We ran HSE06@PBE on spinel Y2CdS4 [Fd-3m] and found that its calculated direct band gap is 2.138 eV. We ran HSE06@PBE on monoclinic zirconium(IV) selenide (ZrSe₂) [P2₁/c, No. 14] and found that its calculated direct band gap is 1.444 eV. Measurements on ZrSe2 (P-3m1) find a smallest direct gap of 1.61 eV. When trigonal strontium magnesium niobate (Sr₃MgNb₂O₉) [P3̄m1, No. 164] (at the lattice parameters of Ba₃MgNb₂O₉) is calculated with HSE06@PBE, the calculated direct band gap is 4.779 eV. We ran r²SCANh on rhombohedral Al2 B2 Ga1 N5 [R3m, No. 160] and found that its calculated direct band gap is 4.832 eV. We ran HSE06@PBE on rock-salt SrTe [Fm-3m] and found that its calculated direct band gap is 3.237 eV. Measurements on it find a smallest direct gap of 3.6 eV (optical spectroscopy). When tetragonal Ga1 Na1 S2 [I4̄2d, No. 122] is calculated with PBE, the calculated direct band gap is 2.847 eV. We ran HSE06@PBE on rhombohedral Cd2 Ga1 In3 O8 [R3̄m, No. 166] (at the lattice parameters of Zn₂GaIn₃O₈) and found that its calculated direct band gap is 2.924 eV. When a two-dimensional structure of S2 Se4 Sn3 (+2% in-plane uniaxial strain perpendicular to the shortest lattice vector, other dimensions fixed) is calculated with HSE06@PBE, the calculated direct band gap is 1.926 eV. We ran rev-vdW-DF2 on HfSn3O8 [Pmmm] (+2.25% shear strain between [100] and [001]) and found that its calculated direct band gap is 1.343 eV. We ran HSE06@PBE on hexagonal tin(IV) oxide (SnO₂) [P6₄22, No. 181] and found that its calculated direct band gap is 3.805 eV. Measurements on SnO2 (P42/mnm) find a band gap of 3.5 eV (n-type electrode). We ran GLLB-SC on monoclinic Ga1 In1 S3 [C2/m, No. 12] (-0.5% equibiaxial strain in (001)) and found that its calculated direct band gap is 2.107 eV. As measured, unstrained Ga1 In1 S3 (P61) has a band gap of 2.73 eV (imaging spectroscopic ellipsometry). When Ga3AlAs4 [P3m1] is calculated with rev-vdW-DF2, the calculated direct band gap is 0.276 eV. When Ga0.75Al0.25As (alloy, F-43m) is measured, the band gap is 1.81 eV (film, 300 K, direct, reflectivity). When rhombohedral Ga3 In1 Mg2 O8 [R3̄m, No. 166] is calculated with PBEsol, the calculated direct band gap is 2.646 eV. We ran GW (G₀W₀@PBE) on CdMg3S3Te [P3m1] and found that its calculated direct band gap is 2.216 eV. We ran PBEsol on tetragonal Hf1 O6 Sr2 Zr1 [I4/m, No. 87] (ε_biax = +1.6% in the (001) plane, all other strains zero) and found that its calculated direct band gap is 3.802 eV. When CsRbPtCl3Br3 [R3m] is calculated with r2SCAN, the calculated direct band gap is 1.911 eV. We ran PBE on Hf3ZrO8 [Amm2] (-0.8% uniaxial strain along [100]) and found that its calculated direct band gap is 4.483 eV. We ran HSEsol on double perovskite Ba₂ScNbO₆ and found that its calculated direct band gap is 4.074 eV. We ran HSE06@PBE on monoclinic Ga3 In1 Se4 [Cm, No. 8] (ε_biax = +1.6% in the (100) plane, all other strains zero) and found that its calculated direct band gap is 1.090 eV. We ran GW (G₀W₀@PBE) on Al2SbAs [P-4m2] and found that its calculated direct band gap is 1.367 eV. We ran PBE+D3 on tetragonal anhydrous lithium hydroxide (LiOH) [P4/nmm, No. 129] (+0.75% [100] uniaxial strain) and found that its calculated direct band gap is 4.225 eV. We ran AM05 on stishovite (SiO2) [P42/mnm] and found that its calculated direct band gap is 5.111 eV. Measurements on it find an optical gap of 8.75 eV (single crystal, 290 K, optical absorption threshold). We ran HSE06@PBE on cubic Cs4 S4 Sn1 [P4̄3m, No. 215] (+2.4% equibiaxial strain in (001)) and found that its calculated direct band gap is 3.381 eV. When a sheet of SnPtSe4 is calculated with PBEsol, the calculated direct band gap is 1.264 eV.